Comparing methods with experiment: volume

### SrCu2(BO3)2 (I-42m)
| source | value | notes |
|---|---|---|
| DFT-r2SCAN | 12.3 Å³/atom | calculated |
| r²SCAN+U | 12.28 Å³/atom | calculated |
| measured | 12.21 Å³/atom | 100 K, diffraction |

### K2Cd(SeO4)2·2H2O (P-1)
| source | value | notes |
|---|---|---|
| r²SCAN+rVV10 | 12.72 Å³/atom | calculated |
| DFT-r2SCAN | 13.12 Å³/atom | calculated |
| measured | 13.14 Å³/atom | diffraction |

### L10 FeNi (P4/mmm)
| source | value | notes |
|---|---|---|
| DFT-PBE | 11.32 Å³/atom | calculated |
| PW91 | 11.3 Å³/atom | calculated |
| DFT-r2SCAN | 11.16 Å³/atom | calculated |
| MS2 | 11.01 Å³/atom | calculated |
| SCAN | 10.96 Å³/atom | calculated |
| vdW-DF2 | 12.09 Å³/atom | calculated |
| r²SCAN-L | 11.15 Å³/atom | calculated |
| WC | 10.83 Å³/atom | calculated |
| measured | 11.49 Å³/atom | diffraction |

### NbSiAs (P4/nmm)
| source | value | notes |
|---|---|---|
| DFT-r2SCAN | 16.2 Å³/atom | calculated |
| r²SCAN+rVV10 | 16.09 Å³/atom | calculated |
| DFT (LDA) | 15.64 Å³/atom | calculated |
| AM05 | 15.93 Å³/atom | calculated |
| DFT-PBEsol | 15.85 Å³/atom | calculated |
| DFT-PBE | 16.33 Å³/atom | calculated |
| PET-MAD-S 1.6 (machine-learned potential) | 16.25 Å³/atom | calculated |
| optB88-vdW | 16.66 Å³/atom | calculated |
| measured | 16.04 Å³/atom | diffraction |

### ilmenite-type NaNbO3 (R-3)
| source | value | notes |
|---|---|---|
| rev-vdW-DF2 | 12.92 Å³/atom | calculated |
| DFT-r2SCAN | 12.8 Å³/atom | calculated |
| CHGNet 0.3.0 (machine-learned potential) | 13.55 Å³/atom | calculated |
| DFT (LDA) | 12.31 Å³/atom | calculated |
| DFT-PBEsol | 12.8 Å³/atom | calculated |
| DFT-PBE | 13.29 Å³/atom | calculated |
| vdW-DF2 | 13.52 Å³/atom | calculated |
| DFT-HSE06 | 12.88 Å³/atom | calculated |
| measured | 12.83 Å³/atom | diffraction |

### CeRh2Si (Cmcm)
| source | value | notes |
|---|---|---|
| DFT-PBE | 18.35 Å³/atom | calculated |
| DFT-r2SCAN | 18.24 Å³/atom | calculated |
| measured | 18.22 Å³/atom | diffraction |

### CF4 (C2/c)
| source | value | notes |
|---|---|---|
| vdW-DF2 | 12.39 Å³/atom | calculated |
| r²SCAN+rVV10+SOC | 11.88 Å³/atom | calculated |
| rVV10 | 12.56 Å³/atom | calculated |
| DFT (LDA) | 10.2 Å³/atom | calculated |
| PET-OMAD-S+D3(BJ) (machine-learned potential) | 14.76 Å³/atom | calculated |
| HSE06+D3 | 13.41 Å³/atom | calculated |
| PET-MAD-S 1.6+D3(BJ) (machine-learned potential) | 11.85 Å³/atom | calculated |
| HSE06+D3(BJ) | 14.67 Å³/atom | calculated |
| measured | 13.32 Å³/atom | diffraction |
| measured | 13.28 Å³/atom | diffraction |

### C10H16Br6In2P2 (Pm)
| source | value | notes |
|---|---|---|
| r²SCAN+rVV10 | 16.1 Å³/atom | calculated |
| measured | 16.33 Å³/atom | 120 K, diffraction |

### InPO4·H2O (P-1)
| source | value | notes |
|---|---|---|
| DFT-PBEsol | 10.35 Å³/atom | calculated |
| the RPA on the volume (on r²SCAN's orbitals) | 10.19 Å³/atom | calculated |
| PET-MAD-S 1.6 (machine-learned potential) | 10.32 Å³/atom | calculated |
| DFT-HSE06 | 10.49 Å³/atom | calculated |
| r²SCAN+rVV10 | 10.09 Å³/atom | calculated |
| DFT-r2SCAN | 10.33 Å³/atom | calculated |
| DFT-PBE | 10.8 Å³/atom | calculated |
| measured | 10.28 Å³/atom | diffraction |

### PrAs (Fm-3m)
| source | value | notes |
|---|---|---|
| DFT-PBE | 28.22 Å³/atom | calculated |
| B3LYP | 29.28 Å³/atom | calculated |
| PBE0 | 28.12 Å³/atom | calculated |
| revPBE+D3 | 26.94 Å³/atom | calculated |
| DFT-HSE06 | 28.08 Å³/atom | calculated |
| r²SCAN0 | 28.23 Å³/atom | calculated |
| optB86b-vdW | 27.59 Å³/atom | calculated |
| DFT (LDA) | 26.41 Å³/atom | calculated |
| measured | 26.96 Å³/atom | diffraction |

### Na3B5O8S (P21/c)
| source | value | notes |
|---|---|---|
| DFT-r2SCAN | 11.46 Å³/atom | calculated |
| measured | 11.42 Å³/atom | diffraction |

### NaGe3P3 (Pmc21)
| source | value | notes |
|---|---|---|
| PBE+D3 | 21.8 Å³/atom | calculated |
| revTPSS | 22.65 Å³/atom | calculated |
| DFT-PBEsol | 22.26 Å³/atom | calculated |
| DFT (LDA) | 21.35 Å³/atom | calculated |
| DFT-HSE06 | 22.88 Å³/atom | calculated |
| DFT-r2SCAN | 22.78 Å³/atom | calculated |
| rVV10 | 23.09 Å³/atom | calculated |
| PBE0 | 22.85 Å³/atom | calculated |
| measured | 22.51 Å³/atom | 93 K, diffraction |